Computed values

cubic Ti₂MoGa (space group Fm3̄m) by r2SCAN meta-GGA → crystal density 6.944 g/cm3, mean NN distance 2.728 Å, length of lattice vector a 6.300 Å, mean distance d_avg of the 8 nearest atoms from the Ga site 2.728 Å
monoclinic Al₂H₅F (space group C2) by r2SCAN meta-GGA → crystal density 1.824 g/cm3, mean NN distance 1.713 Å, length of lattice vector a 7.989 Å, lattice parameter b 4.477 Å, lattice constant c 4.687 Å, β (conventional cell) 122.1 degrees
hexagonal SrAg₂Sn₃ (space group P6/mmm) by DFT (PBEsol) → crystal density 7.105 g/cm3, mean NN distance 3.010 Å, length of lattice vector a 6.311 Å, lattice constant c 4.469 Å, mean distance d_avg of the 18 nearest atoms from the Sr site 3.792 Å
cubic LaSn₃P₄ (space group Pm3̄m) by r2SCAN meta-GGA → crystal density 5.451 g/cm3, mean NN distance 2.867 Å, length of lattice vector a 5.734 Å, mean bond length at the Sn site for 6-fold coordination 2.867 Å, mean bond length at the La site for 6-fold coordination 2.867 Å
orthorhombic LaTaO₄ by r2SCAN meta-GGA → crystal density 7.761 g/cm3, mean NN distance 2.021 Å, length of lattice vector a 3.952 Å, lattice parameter b 14.71 Å, lattice constant c 5.649 Å, mean distance d_avg of the 6 nearest atoms from the La site 2.507 Å [measured: a = 3.931, b = 14.793, c = 5.618 Å (diffraction, on the paper's own axes)]
In4AlNSb4 (space group R3m) by r2SCAN meta-GGA → crystal density 5.481 g/cm3, mean NN distance 2.592 Å, length of lattice vector a 4.374 Å, lattice constant c 54.16 Å, mean distance d_avg of the 4 nearest atoms from the N site 2.458 Å
half-Heusler ScPdSb by DFT (PBEsol) → crystal density 7.285 g/cm3, mean NN distance 2.724 Å, length of lattice vector a 6.292 Å, mean distance d_avg of the 4 nearest atoms from the Sc site 2.724 Å
In (space group Cmcm) by DFT (PBEsol) → crystal density 7.395 g/cm3, mean NN distance 3.237 Å, length of lattice vector a 3.237 Å, lattice parameter b 6.013 Å, lattice constant c 5.298 Å, mean distance d_avg of the 12 nearest atoms from the In site 3.320 Å [measured: In (distorted ccp, I4/mmm): density 7.31 g/cm³]
rhombohedral CdZn₅Te₆ (space group R3m) by r2SCAN meta-GGA → crystal density 5.627 g/cm3, mean NN distance 2.659 Å, length of lattice vector a 4.367 Å, lattice constant c 64.60 Å, mean distance d_avg of the 4 nearest atoms from the Te site 2.682 Å
orthorhombic Sc₅SbP₄ (space group Immm) by r2SCAN meta-GGA → crystal density 3.889 g/cm3, mean NN distance 2.658 Å, length of lattice vector a 3.806 Å, lattice parameter b 5.470 Å, lattice constant c 19.30 Å, mean distance d_avg of the 6 nearest atoms from the Sc site 2.721 Å
cubic RbNa₂Bi (space group Fm3̄m) by HSE06 hybrid DFT → crystal density 4.381 g/cm3, mean NN distance 3.473 Å, length of lattice vector a 5.672 Å, lattice constant c 13.89 Å, mean distance d_avg of the 6 nearest atoms from the Bi site 3.473 Å
trigonal Mo₃S₂Se₄ (space group P3̄m1) by r²SCAN+rVV10 → crystal density 6.263 g/cm3, mean NN distance 2.503 Å, length of lattice vector a 3.276 Å, lattice constant c 19.05 Å, mean distance d_avg of the 6 nearest atoms from the Mo site 2.503 Å